Calculated properties

Calculations on In₃PAsSb in Cm, #8 (-3.6% biaxial strain in the (001) plane) with MACE-MPA-0 (machine-learned potential) yield a strain energy of 17.14 meV atom⁻¹ and an average of the two in-plane principal stresses (tension taken as positive) of -2.536 GPa.
Calculations on MgCoAu in Amm2 (at 5 GPa) with DFT (r2SCAN) yield a DOS(EF) of 0.480 states/eV per atom, a spin polarization near the Fermi level of -37.11 % and a largest local spin magnetic moment μ_spin of 1.871 μB.
With PET-MAD-S 1.6 (machine-learned potential), we obtain for TiZr₂HfN₄ in Pmm2, #25 (-2% biaxial strain in the (001) plane) a V/N of 11 Å³ per atom.
With PBE+U, we obtain for Ge₂FeVO₆ in C2/c, #15 a V/N of 12 Å³ per atom.
With HSE06@PBE, we obtain for GaAlAs₂ in P4̄m2, #115 (+1.6% biaxial strain in the (001) plane) a computed band gap of 1.6 eV.
With DFT-PBEsol, we obtain for Al7P6As in Cm an E_f of -0.6 eV/atom.
Calculations on Al₃GaMg₂O₈ in C2/m, #12 (-0.8% biaxial strain in the (100) plane) with DFT (LDA) yield a computed smallest direct gap of 3.697 eV.
Calculations on Ni2OSe in R-3m with DFT (r2SCAN) yield a density of electronic states g(E) within roughly 0.2 eV on either side of the Fermi level of 0.670 states/eV per atom and a Fermi velocity averaged over the Fermi surface of 3.326 10⁵ m/s.
Calculations on LaScO₃ (lanthanum scandium oxide) in P3m1, #156 with DFT-PBE (remark: doubtful: the cell is unstable against strain in DFT) yield a C11 of 181.8 GPa, a C12 of 135.1 GPa, a C13 of 63.67 GPa, a C33 of 110.4 GPa and a C44 of 54.19 GPa.
With WC, we obtain for AlAgCoTi in P4mm, #99 (-2.4% biaxial strain in the (001) plane) a computed band gap of 0.0 eV.
Calculations on InBP₂ in P4̄m2, #115 with DFT-PBEsol yield a V/N of 18 Å³ per atom.
Calculations on Sn₂Cu₃Ag₃ in Pm, #6 with DFT-PBE yield a V/N of 17 Å³ per atom.
Calculations on CrB-type calcium monosilicide in Cmcm, #63 (-3% uniaxial strain along [010]) with SevenNet-l3i5 (machine-learned potential) yield a V/N of 23 Å³ per atom. Measurements on unstrained CaSi (Cmcm) find a volume of 24.22 Å³/atom (diffraction).
With DFT-PBEsol, we obtain for AlTa₂ in P4₂/mnm, #136 (on the lattice of V2Al) a computed band gap of 0.0 eV.
With PET-OMat-S+D3(BJ) (machine-learned potential), we obtain for GeSi₅N₈ in R3̄m, #166 (-0.75% biaxial strain in the (0001) plane) a V/N of 8 Å³ per atom.
Calculations on ReSSe in P63mc with DFT (LDA) yield a density of electronic states g(E) within roughly 0.2 eV on either side of the Fermi level of 0.718 states/eV per atom.